OsTlBr6 in R-3m (on the lattice of OsTlCl6) was studied in HSE06 hybrid DFT, where its theoretical band gap equals 0.98 eV.

Within HSE06 hybrid DFT, carbon dioxide in Fm-3m is found to have a theoretical band gap of 0.00 eV.

Within HSE06+D3(BJ), NbOBrI2 in C2/m (+1% biaxial strain in the (010) plane, other dimensions held) is found to have a theoretical band gap of 1.41 eV.

Within BEEF-vdW, NiAs-type IrSn in P63/mmc is found to have a theoretical band gap of 0.00 eV.

Within r2SCAN meta-GGA, BaSbAs2 in C2/m is found to have a theoretical band gap of 0.00 eV.

Within M06-2X, InYAl2N4 in P3m1 (-3% biaxial strain in the (0001) plane) is found to have a theoretical band gap of 5.17 eV.

Experimentally, ReSSe (alloy, P-1) has an optical gap of 1.39 eV (exciton peak in optical absorption). Within optB88-vdW, ReSSe in R3m is found to have a theoretical band gap of 0.00 eV.

C5FeSe5 in C2/c (-1% biaxial strain in the (100) plane) was studied in DD-RSH-CAM, where its theoretical band gap equals 2.69 eV.

Na2AlCoO4 in P2/m was studied in HSE06 hybrid DFT, where its theoretical band gap equals 4.24 eV.

Within HSEsol, CoMnVS4 in Cm (spins up-up-down) is found to have a theoretical band gap of 0.00 eV.

C7H7BrN2S in P-1 (at 1 GPa) was studied in DD-RSH-CAM, where its theoretical band gap equals 5.78 eV.

Within r2SCAN meta-GGA, Hf5Zn3 in P4/mmm (-2% biaxial strain in the (001) plane) is found to have a theoretical band gap of 0.00 eV.

Within HSE06 hybrid DFT, Rb4CuAgP2 in C2/m (C2/m order with 100% unlike pairs) is found to have a theoretical band gap of 1.86 eV.

Within DFT (PBEsol), Al3Se2S in C2/m (C2/m order) is found to have a theoretical band gap of 0.00 eV.

Within HSE06 hybrid DFT, LuCoF5 in C2/c is found to have a theoretical band gap of 5.03 eV.

As measured, unstrained WO3 (P21/c) has a band gap of 2.6 eV (bulk). WO3 in Pm-3m (+4.5% shear strain between [110] and [001]) was studied in HSE06 hybrid DFT, where its theoretical band gap equals 1.67 eV.

Within M06-SX, Zr2GeBiTe2 in P-4m2 is found to have a theoretical band gap of 0.00 eV.

Cd4ZnSe5 in I-4 (-1.2% biaxial strain in the (001) plane) was studied in DFT (PBEsol), where its theoretical band gap equals 0.57 eV.

L12 TiPd3 in Pm-3m (-1% biaxial strain in the (111) plane) was studied in HSE06 hybrid DFT, where its theoretical band gap equals 0.00 eV.

Within vdW-DF, Co2HfSi2 in I4/mmm is found to have a theoretical band gap of 0.00 eV.

Sr2SnZr3O9 in P4/mmm was studied in PBE0@PBE, where its theoretical band gap equals 4.74 eV.

As measured, Ba2LaBiO6 (phase not stated) has an optical gap of 1.77 eV (powder, diffuse reflectance). Within DSH, Ba2LaBiO6 in R-3 is found to have a theoretical band gap of 4.54 eV.

MgZn4S3Se2 in Imm2 was studied in RS-DDH, where its theoretical band gap equals 3.20 eV.

Within N12-SX, HgCdSTe in R3m is found to have a theoretical band gap of 0.00 eV.